Simulation summary

crystal; symmetry; method; remark; formation energy [eV per atom]; experimental value
trigonal N2O12Si6Sr3; P-3, no. 147; WC; doubtful: it includes the strain energy of another functional's geometry; -2.76; -
trigonal Al2AsInP2; P3m1, no. 156; PET-MAD-S 1.6 (machine-learned potential); -; -0.56; -
ZrHf5C5N; Cm; PBE; -; -1.16; -
CrFeTe2; P3m1; PBE; -; 0.02; -
β-Nb2N; P-31m; PBEsol; -; -1.10; formation enthalpy -255.6 kJ/mol, or -0.8832 eV/atom (298.15 K, combustion bomb calorimetry)
L12 Ag3Mg; -; revPBE; doubtful: it includes the strain energy of another functional's geometry; -0.12; -
rhombohedral GaIn2O6Sc; R3, no. 146; PBE; doubtful: it includes the strain energy of another functional's geometry; -2.02; -
monoclinic Ge3N8Si2Sn; Pm, no. 6; MACE-MPA-0 (machine-learned potential); -; -0.35; -